Computed values

We ran r2SCAN+D3(BJ)-ATM on C54 TiGe$_{2}$ (-2% (100) biaxial strain) and found that its average volume per atom is 15.1 Å^3/atom. In the lab, unstrained TiGe2 (Fddd) shows a volume of 15.97 Å³/atom (diffraction).

When intermetallic WPtAl$_{2}$ [P4/mmm] is calculated with DFT (PBEsol), the average volume per atom is 14.5 Å^3/atom.

We ran DFT (PBEsol) on eta-Mn$_{3}$N$_{2}$ and found that its average volume per atom is 9.2 Å^3/atom.

We ran r2SCAN+SOC on Y$_{4}$PNS$_{2}$ [P2/m] and found that its average volume per atom is 20.0 Å^3/atom.

When cubic Sr$_{2}$Si (+0.8% (001) biaxial strain) is calculated with DFT (PBEsol), the average volume per atom is 36.0 Å^3/atom. When unstrained Sr2Si (Pnma) is measured, the volume is 33.35 Å³/atom (diffraction).

When SbInS$_{3}$ [R3c] is calculated with r2SCAN meta-GGA, the average volume per atom is 25.4 Å^3/atom.

We ran DFT (PBEsol) on SrS$_{3}$ (strontium sulfide) [P$\bar{4}$2$_{1}$m] and found that its average volume per atom is 21.3 Å^3/atom.

We ran r2SCAN meta-GGA on ordered Cd$_{0.8}$Hg$_{0.2}$Se$_{0.2}$Te$_{0.8}$ [I$\bar{4}$] (uniaxial [110] strain of -2.4%) and found that its average volume per atom is 33.7 Å^3/atom.

We ran HSE06 hybrid DFT on intermetallic TiNbMoCo [F$\bar{4}$3m] and found that its average volume per atom is 15.2 Å^3/atom.

When intermetallic Fe$_{2}$RuIn$_{3}$ [P4/mmm] is calculated with HSE06 hybrid DFT (remark: doubtful), the average volume per atom is 17.2 Å^3/atom.

When In$_{3}$P$_{2}$As [Imm2] is calculated with DFT (PBEsol), the average volume per atom is 26.2 Å^3/atom.

When rutile HfO2 [P42/mnm] is calculated with HSE06 hybrid DFT, the average volume per atom is 12.6 Å^3/atom. Experimentally, HfO2 (P21/c) has a volume of 11.53 Å³/atom (diffraction).

We ran vdW-DF3-opt2 on intermetallic VMo$_{2}$W$_{3}$ [P4/mmm] and found that its average volume per atom is 15.3 Å^3/atom.

When SrAlAuS$_{3}$ (strontium aluminum gold sulfide) [Cmcm] is calculated with r2SCAN+SOC, the average volume per atom is 22.0 Å^3/atom.

We ran HSE06+D3 on TiSe2Br2 [C2/m] and found that its average volume per atom is 26.0 Å^3/atom.

We ran MACE-MPA-0 (machine-learned potential) on CaMgSn$_{2}$O$_{6}$ (calcium magnesium tin oxide) [R3] and found that its average volume per atom is 12.7 Å^3/atom.

When Na3AuO [Pm-3m] (+1% biaxial strain in the (001) plane) is calculated with WC, the average volume per atom is 19.0 Å^3/atom.

We ran r2SCAN meta-GGA on ordered Mg$_{0.4}$Cd$_{0.2}$Zn$_{0.4}$Te [Imm2] and found that its average volume per atom is 31.9 Å^3/atom.

When PbCdSSe [C2/m] is calculated with DFT-LDA, the average volume per atom is 23.2 Å^3/atom.

We ran DFT (PBEsol) on LiAlGe (lithium aluminum germanide) [F$\bar{4}$3m] and found that its average volume per atom is 17.6 Å^3/atom. Measurements on it find a volume of 17.81 Å³/atom (293 K, diffraction).

When intermetallic WPt$_{2}$Ni [I$\bar{4}$m2] is calculated with r2SCAN meta-GGA, the average volume per atom is 14.1 Å^3/atom.

We ran DFT (PBEsol) on MoN (molybdenum nitride) [P6$_{3}$/mmc] (uniaxial [0001] strain of +0.75%) and found that its average volume per atom is 9.8 Å^3/atom. In experiments on unstrained MoN (P63mc), the volume is 10.01 Å³/atom (diffraction).

We ran SOGGA on Ti$_{2}$Zr$_{2}$N$_{3}$ (titanium zirconium nitride) [C2/m] and found that its average volume per atom is 11.9 Å^3/atom.

We ran r2SCAN+D4+SOC on ordered Mg$_{0.25}$Hg$_{0.25}$Zn$_{0.25}$Cd$_{0.25}$Te [Cm] (-3% (010) biaxial strain) and found that its average volume per atom is 31.8 Å^3/atom.

We ran vdW-DF-cx on Sr$_{2}$TeI$_{2}$ [P$\bar{3}$m1] (+2% (0001) biaxial strain) and found that its average volume per atom is 41.9 Å^3/atom.

When Ca$_{6}$HfO$_{8}$ (calcium hafnium oxide) [Fm$\bar{3}$m] is calculated with DFT (PBEsol), the average volume per atom is 14.2 Å^3/atom.

When BaS$_{2}$ (barium sulfide) [Immm] is calculated with r2SCAN meta-GGA, the average volume per atom is 30.6 Å^3/atom. When BaS2 (C2/c) is measured, the volume is 29.04 Å³/atom (diffraction).

We ran DFT (PBEsol) on stannite-type Cu$_{2}$ZnGeSe$_{4}$ and found that its average volume per atom is 21.5 Å^3/atom. As measured, it has a volume of 21.73 Å³/atom (diffraction).

We ran DFT (PBEsol) on intermetallic Mg$_{2}$Li [C2/c] and found that its average volume per atom is 21.2 Å^3/atom.

When ordered Ga$_{0.25}$Al$_{0.75}$N [Cm] is calculated with r2SCAN meta-GGA, the average volume per atom is 10.6 Å^3/atom.

We ran HSE06 hybrid DFT on CsLi$_{2}$Sb (cesium lithium antimonide) [Amm2] and found that its average volume per atom is 32.8 Å^3/atom.

We ran MACE-MPA-0 (machine-learned potential) on Sr2FeCuO6 [R-3] (remark: doubtful) and found that its average volume per atom is 12.0 Å^3/atom.